CuH₃IO₆·H₂O [P2₁2₁2₁, #19]
functional: r2SCAN+rVV10
volume: 9.1 A^3/atom

LiYO₂ [Pnma, #62]
functional: r2SCAN shifted to the HSE06 gap
na(589 nm): 1.85
refractive index along the b axis at 589 nm: 1.89
real part of the refractive index for E ∥ c at 589 nm: 1.82

NaLiCrCl6 [P312]
functional: r2SCAN+U
minimum chromium–chlorine bond distance d_min: 2.33 Å
minimum lithium–chlorine bond distance d_min: 2.51 Å
minimum sodium–chlorine bond distance d_min: 2.77 Å

GaCr3S6 [P3m1]
functional: DFT (r2SCAN)
density of states at the Fermi energy: 0.063 per eV per atom

Ca₂BiSbO₆ [P2₁/m, #11]
functional: DFT (r2SCAN)
energy separation between the two highest valence bands: 0.75 eV

CeCuAl [P6̄2m, #189]
functional: DFT (r2SCAN)
formation enthalpy: -0.36 eV per atom

Rb₂K₄AuO [P1, #1]
functional: DFT (r2SCAN)
intraband plasma frequency: 1.86 eV
rms electron group velocity at EF: 3.99 ×10⁵ m/s
ρλ: 57.2 ×10⁻¹⁶ Ω m²
minimum plasma frequency: 1.65 eV
maximum Drude plasma frequency: 2.06 eV
product of resistivity and electron mean free path along the most favourable axis: 48.1 ×10⁻¹⁶ Ω m²

FeCo₂Pt [I4̄m2, #119]
functional: DFT (r2SCAN)
magnetisation μ0M: 1.67 T
spin polarization at the Fermi level: -61 %

CaLaMnCrO₆ [Pc, #7]
functional: r2SCAN+U
electron effective mass: 0.88 m_e

Sb₂S₃ (diantimony trisulfide) [P2₁/c, #14]
functional: r2SCAN+rVV10 shifted to the HSE06 gap
long-wavelength refractive index: 2.89
ε∞: 8.37
optical constant n at 589 nm: 3.24
static electronic birefringence: 0.290
birefringence at a wavelength of 589 nm: 0.368
threshold energy for direct absorption of 1 per micrometer: 2.45 eV
experimental value: Sb2S3 (amorphous): refractive index = 2.943 (at 800 nm, ellipsometry); Sb2S3 (orthorhombic, Pnma): electronic permittivity = 7.2 (in the basal plane); Sb2S3 (stibnite, Pnma): size of the birefringence = 0.22 (single crystal, at 656 nm, difference of two measured principal indices)

Ca₂CrSbO₆ [P2₁/m, #11]
functional: r2SCAN+U
density of states effective mass for electrons: 1.1 m_e
effective density of states for electrons at room temperature: 3e+19 cm⁻³
energy distance to the next-lowest conduction band with the same spin orientation: 0.79 eV
hole eff. mass: 8.0 m_e
valence band DOS mass: 6.7 m_e
effective density of states in the valence band at room temperature: 4.4e+20 cm⁻³

Fr₂NaYbAt₆ [Fm3̄m, #225]
functional: r2SCAN+rVV10
5d-projected local density of states at the Fermi level per eV per ytterbium atom: 0.013
4f-projected local density of states at the Fermi level per eV per ytterbium atom: 3.68
6p-projected local density of states at the Fermi level per eV per astatine atom: 0.93

UPd₂Ga [Pnma, #62]
functional: DFT (r2SCAN)
6d-projected local density of states at the Fermi level per eV per uranium atom: 0.40
5f-projected local density of states at the Fermi level per eV per uranium atom: 1.04
4d-projected local density of states at the Fermi level per eV per palladium atom: 0.14
4s-projected local density of states at the Fermi level per eV per gallium atom: 0.042
4p-projected local density of states at the Fermi level per eV per gallium atom: 0.32

YHfPt6 [P4/mmm]
functional: DFT (r2SCAN)
minimum hafnium–platinum bond distance d_min: 2.81 Å
dNN(Pt–Pt): 2.81 Å
minimum yttrium–platinum bond distance d_min: 2.86 Å

Ca₂LaBiO₆ [R3̄, #148]
functional: DFT (r2SCAN)
single-crystal elastic constant C15: -8.1 GPa

BaNbO₃ [P6₃/mmc, #194]
functional: DFT (r2SCAN)
volume: 14.6 A^3/atom
experimental value: BaNbO3 (Pm-3m): volume = 13.18 Å³/atom (diffraction)

Cu(HSeO₃)₂·2H₂O [P2₁/c, #14]
functional: r2SCAN+U+rVV10
minimum hydrogen–oxygen bond distance d_min: 0.98 Å
minimum selenium–oxygen bond distance d_min: 1.69 Å
minimum copper–oxygen bond distance d_min: 1.93 Å

C16H12BrN [C2]
functional: r2SCAN+rVV10
theoretical energy gap: 3.97 eV

ScTi₅ [C2/c, #15]
functional: DFT (r2SCAN)
formation enthalpy: 0.07 eV per atom

CoPd5 [R32]
functional: DFT (r2SCAN)
formation enthalpy: 0.02 eV per atom

Y₂Zr₂O₅S₂ [I4/mmm, #139]
functional: DFT (r2SCAN)
bulk modulus B0: 138 GPa

Ni₂Pt [Cmcm, #63]
functional: DFT (r2SCAN)
density of states at the Fermi energy: 1.10 per eV per atom

CsBa₂CoO₄ [Cmcm, #63]
functional: hybrid DFT (HSE06)
theoretical smallest direct gap: 2.99 eV

YNiGaGe₂ [Cmmm, #65]
functional: DFT (r2SCAN)
per-atom electron population of the occupied Ga(4p) states: 2.2
barycentre of the filled part of the Ga 4p band referenced to the Fermi energy: -3.23 eV
per-atom electron population of the occupied Ge(4s) states: 1.3
barycentre of the filled part of the Ge 4s band referenced to the Fermi energy: -8.91 eV
per-atom electron population of the occupied Ge(4p) states: 2.8
barycentre of the filled part of the Ge 4p band referenced to the Fermi energy: -3.34 eV